DFT results

At the vdW-DF-cx level, blue gold (AuIn2) shows a longitudinal wave velocity vl of 3.02 km/s, a shear wave velocity of 1.41 km/s and a Debye temperature θD of 165 K. Experiment gives it a Debye temperature of 187 K (CaF2 type, calorimetric, from 1.4-4.2 K heat capacity, low-temperature calorimetry).
At the vdW-DF3-opt2 level, zinc-blende BP in F-43m shows a longitudinal wave velocity vl of 11.3 km/s, a shear wave velocity of 7.39 km/s and a Debye temperature θD of 1061 K. In the lab, it shows a Debye temperature of 985 K.
According to MS2, cubic cobalt diselenide in Pa-3 has a longitudinal wave velocity vl of 4.74 km/s, a shear wave velocity of 2.78 km/s and a Debye temperature θD of 359 K. In experiments on it, the Debye temperature is 345 K (calorimetric, low-temperature specific heat).
At the revPBE level, Yb2Ni12P7 in P-6 shows a longitudinal wave velocity vl of 5.44 km/s, a shear wave velocity of 2.76 km/s and a Debye temperature θD of 395 K.
According to OFR2, thiospinel CuRh2S4 has a longitudinal wave velocity vl of 5.48 km/s, a shear wave velocity of 2.51 km/s and a Debye temperature θD of 330 K.
According to LAK, hexagonal tantalum diboride has a longitudinal wave velocity vl of 6.91 km/s, a shear wave velocity of 4.07 km/s and a Debye temperature θD of 636 K. As measured, TaB2 (P6/mmm) has a Debye temperature of 545 K.
According to optB86b-vdW, half-Heusler TiNiSn in F-43m has a longitudinal wave velocity vl of 5.58 km/s, a shear wave velocity of 3.12 km/s and a Debye temperature θD of 400 K. When it is measured, the Debye temperature is 417 K (calorimetric, low-temperature specific heat).
At the LAK level, rock-salt rubidium bromide in Fm-3m shows a longitudinal wave velocity vl of 2.88 km/s, a shear wave velocity of 1.54 km/s and a Debye temperature θD of 139 K. Measurements on it find a longitudinal speed of sound of 2.587 km/s (NaCl structure, polycrystal, derived from elastic constants and density, VRH average), a transverse speed of sound of 1.382 km/s (NaCl structure, polycrystal, derived from elastic constants and density, VRH average) and a Debye temperature of 135 K (NaCl structure, 298 K, from Debye-Waller factors, X-ray/neutron diffraction or Mossbauer).
At the rVV10 level, NaAlGe in P4/nmm shows a longitudinal wave velocity vl of 4.51 km/s, a shear wave velocity of 2.53 km/s and a Debye temperature θD of 299 K.
According to DFT (PBE), lutecium in P63/mmc has a longitudinal wave velocity vl of 3.00 km/s, a shear wave velocity of 1.79 km/s and a Debye temperature θD of 192 K. In experiments on it, the longitudinal speed of sound is 2.765 km/s (293 K), the transverse speed of sound is 1.574 km/s (293 K) and the Debye temperature is 166 K (hcp, calorimetric).
According to revPBE+D3, rhombohedral Bi2Se3 in R-3m has a longitudinal wave velocity vl of 3.19 km/s, a shear wave velocity of 1.86 km/s and a Debye temperature θD of 195 K. Measurements on it find a Debye temperature of 182 K (0 K).
At the DFT (PBEsol) level, orthorhombic elemental iodine shows a longitudinal wave velocity vl of 2.17 km/s, a shear wave velocity of 1.31 km/s and a Debye temperature θD of 104 K. In experiments on I (Cmce), the Debye temperature is 106 K (measured at about half the Debye temperature).